First-principles data

Calculations on trigonal Ba₂TiSbS₆ (P3̄m1) with LDA yield a density of states within about 0.2 eV of the Fermi level of 0.163 states/eV per atom.

Calculations on trigonal ordered Sc₀.₅Al₀.₅N (P3m1) with r2SCAN yield a density of 3.351 g/cm³, a mean distance to the nearest neighbour of 1.957 Å, a lattice constant a of 3.299 Å, a lattice constant c of 15.76 Å and a mean distance from the Sc site to its 4 nearest neighbours of 2.062 Å.

Calculations on tetragonal zirconium oxide (P4₂/nmc) with RPBE yield a calculated smallest direct gap of 4.178 eV. Experimentally, ZrO2 (tetragonal, P42/nmc) has a smallest direct gap of 5.87 eV (film, nanostructure, 5 nm layers in Al2O3 nanolaminate, Al2O3 absorption subtracted, optical transmission and reflection).

With HSEsol, we obtain for trigonal ordered InP₀.₅As₀.₅ (P3m1) a calculated band gap of 0.85 eV.

Calculations on cubic ordered Si₀.₅Sn₀.₅ (F4̄3m) with r2SCAN yield an energy relative to the I-4m2 structure of -316.8 meV/atom.

Calculations on tetragonal HfMoSe₅ (I4mm) (at 3 GPa) with revPBE yield a density of states within about 0.2 eV of the Fermi level of 0.603 states/eV per atom.

Calculations on trigonal Ga₃AlN₃Sb (P3m1) with PET-OMAD-S (machine-learned potential) yield an elastic constant C11 of 220.0 GPa, an elastic constant C12 of 93.37 GPa, an elastic constant C13 of 28.84 GPa, an elastic constant C33 of 123.0 GPa and an elastic constant C44 of -39.04 GPa.

With LDA, we obtain for rhombohedral ScBN₂ (R3m) a volume of 9.6 Å³/atom.

With MACE-MPA-0 (machine-learned potential), we obtain for tetragonal NaLiCu₂Se₂ (P4mm) (+1.5% uniaxial strain along [001]) a lowest optical phonon at the zone centre (negative if imaginary) of 67.21 cm⁻¹.

With PBEsol+D3, we obtain for zinc-blende AlAs (F-43m) (+1.5% biaxial strain in the (001) plane) a volume of 22.9 Å³/atom. In experiments on unstrained AlAs (F-43m), the volume is 22.67 Å³/atom (diffraction).

Calculations on monoclinic ordered Ge₀.₂₅Si₀.₇₅O₂ (C2/m) (+1% biaxial strain in the (100) plane) with revPBE+D3(BJ) yield a calculated smallest direct gap of 3.536 eV.

Calculations on monoclinic ordered Ge₁.₅Si₁.₅N₄ (Pm) (+1% uniaxial strain along [100], other dimensions held) with PBE yield a calculated band gap of 3.01 eV.